* SnS in I4/m, (100) surface, 11.1 Å film: HSE06 ionization potential (IP) 5.53 eV; vs lab value: SnS (orthorhombic (GeS-type, Pnma)): ionisation energy = 4.87 eV ((100) face, XPS secondary cut-off)
* Ba2OHI, (100) film, about 12 Å thick (on the ordered crystal's own axes), with Ca for the outermost Ba: PBEsol ionization potential (IP) 5.28 eV
* BeCdSe2 in Pna2_1, (100) surface plane, slab thickness = 16.8 Å: TASK ionization potential (IP) 6.10 eV
* O2Pb in Pnma, (001) surface plane, slab thickness = 11.3 Å: HSE06 ionization potential (IP) 8.81 eV
* InAl3PAs3 in P3m1, (11-20) surface, 6.1 Å film: N12 ionization potential (IP) 5.15 eV
* Ga3SSeTe in Cm, sheet, 1-layer-thick film: HSE06+D3 (remark: doubtful) ionization potential (IP) 5.71 eV
* AgC2Li in P-6m2, (11-20) surface plane, slab thickness = 7.5 Å: HLE16 ionization potential (IP) 7.81 eV
* CoCuH6K2 in P-3m1, (11-20) surface plane, slab thickness = 11.1 Å: r2SCAN ionization potential (IP) 3.06 eV
* Ba4BrSbTe2 in I4/mmm, (100) surface plane, slab thickness = 6.9 Å: HSE06 ionization potential (IP) 3.68 eV
* PRbS3 in Immm, (110) surface plane, slab thickness = 5.4 Å: r²SCAN+D3(BJ) ionization potential (IP) 5.43 eV
* CaH4Pt in Immm, (100) surface plane, slab thickness = 9.6 Å: TM ionization potential (IP) 5.10 eV
* Al3As5BGa in R3m, (11-20) surface plane, slab thickness = 3.9 Å: HSE06 ionization potential (IP) 5.86 eV
* CdIn4Sb4S in R3m, (11-20) surface, 6.8 Å film: r2SCAN ionization potential (IP) 4.96 eV
* CsHSe, (100) film, about 10 Å thick, orientation given in the ordered crystal's axes, with rubidium in place of the outermost cesium: TASK ionization potential (IP) 4.33 eV
* MgN2Sn in Pna2_1, (100) surface plane, slab thickness = 11.8 Å: PBEsol ionization potential (IP) 4.79 eV
* AsNbO4 in P-1, sheet, 1 layer: rVV10 ionization potential (IP) 6.49 eV
* AsClTe in P3m1, sheet, 1-layer-thick film: r²SCAN+D3(BJ) (remark: doubtful) ionization potential (IP) 5.51 eV
* S4TeZr, sheet: LDA ionization potential (IP) 6.36 eV
* HRbS in R3m, (11-20) surface plane, slab thickness = 10.3 Å: MVS ionization potential (IP) 4.98 eV
* S4SnTi in P2_1/c, (010) surface plane, slab thickness = 9.2 Å: HSE06 ionization potential (IP) 5.82 eV
* GaNaO2 in I-42d, (110) surface plane, slab thickness = 7.3 Å: SCAN ionization potential (IP) 5.96 eV
* AuCoF6, neutral vacant F site (Va_F) (site 2 of 3) in a sheet, periodic cell with 32 atoms: r2SCAN (remark: doubtful) ionization potential (IP) 7.76 eV
* CdPb5S6 in C2/m, (100) surface plane, slab thickness = 10.1 Å: HSE06 ionization potential (IP) 5.74 eV
* MgMnO6Sc2 in R-3, (11-20) surface plane, slab thickness = 5.3 Å: r²SCAN+rVV10 ionization potential (IP) 6.17 eV